Computed values

Calculations on Pb3AlHf8 (P422, no. 89) with r2SCAN yield a ρ of 12.80 g/cc, an average nearest-neighbor distance of 2.854 Å, an a-axis lattice constant of 6.908 Å, a unit-cell edge length c of 5.647 Å, a mean Pb–neighbor distance (10 nearest neighbors) of 2.989 Å and a mean Al–neighbor distance (10 nearest neighbors) of 2.860 Å.
With SOGGA, we obtain for SnHf2C MAX phase an E_f of -0.89 eV/atom.
Calculations on Cu2YGeSi (I4mm, no. 107) with AM05 yield a C33 of 208.8 GPa, a C44 of 83.84 GPa, a Hill-averaged Poisson ratio of 0.259, a polycrystalline longitudinal elastic wave velocity vl of 5.741 km/s, a transverse sound velocity vt of the polycrystalline aggregate of 3.273 km/s and an elastic Debye temperature θD of 432.0 K.
Calculations on HfWS2Se2 (R3m, no. 160) with rVV10 yield a B0 of 48 GPa.
Calculations on Pb2Mg2SeTe3 (P-4m2, no. 115) with PET-OMat-S (machine-learned potential) (remark: without LO-TO splitting) yield a highest-frequency Γ mode without LO–TO splitting of 253 1/cm.
With LDA, we obtain for CaPb3 (Pm-3m) a DOS near EF (about ±0.4 eV) of 0.415 states/eV per atom.
Calculations on ZrF2 (R3m) with PET-MAD-S 1.6+D3(BJ) (machine-learned potential) yield a cell volume per atom of 14.1 Å³ per atom.
With PBEsol, we obtain for PdNiGeSi (Pmc21) a DOS near EF (about ±0.2 eV) of 0.279 states/eV per atom, a G_VRH of 66.54 GPa, a Hill-averaged Young's modulus of 175.4 GPa, a Hill-averaged Poisson ratio of 0.318, a polycrystalline longitudinal elastic wave velocity vl of 5.595 km/s and a transverse sound velocity vt of the polycrystalline aggregate of 2.888 km/s.
With r2SCAN, we obtain for AlHg2CuTeS3 (P1, no. 1) an electron effective mass m* of 0.10 m_e.
With PBEsol, we obtain for D022 Ni3Nb (-1% uniaxial strain parallel to [001]) a cell volume per atom of 11.9 Å³ per atom. Measurements on unstrained Ni3Nb (I4/mmm) find a volume of 12.14 Å³/atom (diffraction).
With PBEsol, we obtain for Cs2Pb2I5Br (Amm2) an electron effective mass m* of 0.17 m_e.
Calculations on ZrHfS4 (P2/m, no. 10) (-1% uniaxial strain parallel to [010]) with HSE06+D3 yield a minimum optical phonon frequency ω_min at the Γ point (imaginary modes negative) of 14.84 1/cm.